First-principles data

Within hybrid DFT (HSE06), Al1 As1 Ga6 P6 (space group R3m) (at 2 GPa) is found to have a computed direct band gap of 2.311 eV.
Ca1 Fe1 O6 Te1 (space group P312) (spins parallel) was studied in hybrid DFT (HSE06), where its magnetization M equals 0.22 μ_B/atom.
Al2SSe2 (space group I41md) (at 1 GPa) was studied in hybrid DFT (HSE06), where its average volume per atom equals 26.5 Å³ per atom.
TiCo2Al intermetallic (space group P4/mmm) was studied in hybrid DFT (HSE06), where its E_form equals -0.29 eV/atom. As measured, TiCo2Al (Fm-3m) has a formation enthalpy of -220 kJ/mol (powder, 298 K, high-temperature direct synthesis calorimetry).
Within hybrid DFT (HSE06), Ge3 O4 (space group Pbam) (+1.12% shear strain between [100] and [010]) is found to have a computed direct band gap of 2.329 eV.
Within GW (G0W0 from PBE), KLaO2 (potassium lanthanum oxide) (space group P6_3/mmc) is found to have a computed energy band gap of 5.20 eV.
A15 V3Ir (space group Pm-3n) (+3% shear strain between [110] and [001]) was studied in DFT (r2SCAN), where its mean nearest-neighbour distance equals 2.446 Å, its minimum first-shell coordination distance d_min of Ir equals 2.640 Å and its maximum first-shell Ir–neighbour separation r_max equals 2.684 Å.
Within PBEsol+DMFT, VFeIr2 intermetallic (space group Pmmm) is found to have a largest persistent d-electron local moment in the paramagnet of 1.960 μB and a largest instantaneous d-shell magnetic moment of 2.470 μB.
CoPb8 intermetallic (space group P-62m) was studied in DFT-PBEsol, where its computed energy band gap equals 0.00 eV.
Within r2SCAN+SOC, Zr2RuPt3Si4 (space group P-4m2) (at 15 GPa) is found to have a computed energy band gap of 0.00 eV.
Within hybrid DFT (HSE06), Cs3MoO3H3 (space group R3) (+2% uniaxial strain along [1-100]) is found to have an average volume per atom of 20.9 Å³ per atom.
Within DFT-PBEsol, LaYMn2Al6 intermetallic (space group Fm-3m) is found to have an average volume per atom of 18.9 Å³ per atom.
V3Pd2Pt intermetallic (space group P4/mmm) was studied in DFT-PBEsol (remark: without LO-TO splitting), where its ω_max(Γ) equals 293 cm^-1.
FeGaZn intermetallic (space group Pmmm) was studied in MACE-MPA-0 (machine-learned potential), where its G_H equals 55.46 GPa, its Young's modulus (Voigt–Reuss–Hill average) equals 141.9 GPa, its Poisson's ratio from the Hill-averaged bulk and shear moduli equals 0.280, its longitudinal wave speed c_L in a polycrystal equals 5.212 km/s, its transverse elastic wave velocity in the polycrystal equals 2.883 km/s and its Debye temperature from elastic constants equals 380.8 K.
Within DFT (LDA), La2FeTe (lanthanum iron telluride) (space group R-3m) (remark: doubtful: it includes the strain energy of another functional's geometry) is found to have an E_form of -0.31 eV/atom.
NaAg3HfTe4 (sodium silver hafnium telluride) (space group P-43m) was studied in DFT-PBEsol, where its G_H equals 5.60 GPa, its Young's modulus (Voigt–Reuss–Hill average) equals 15.87 GPa, its C11 equals 46.85 GPa, its C12 equals 25.04 GPa and its C44 equals 3.46 GPa.